Simulation summary

[rigid-ion Morse (force field)] nickel titanium oxide (NiTiO₃) in R32, R32-ordered, unlike-pair fraction 88% (remark: not the ground state): mean atomic volume = 10 A^3/atom; vs measured: NiTiO3 (R-3): volume 10.11 Å³/atom (diffraction)
[MACE-MPA-0 (machine-learned potential)] In₄Al₃P₄As₃ in R3m: formation energy = -0.3 eV atom⁻¹
[r²SCAN] Hf₃Mo₂C₂N₃ in R3m, under an applied pressure of 7.5 GPa: change in cell volume = -2.823 %
[HSE] Mg4CeNdSi4 in I4/mmm: mean atomic volume = 21 A^3/atom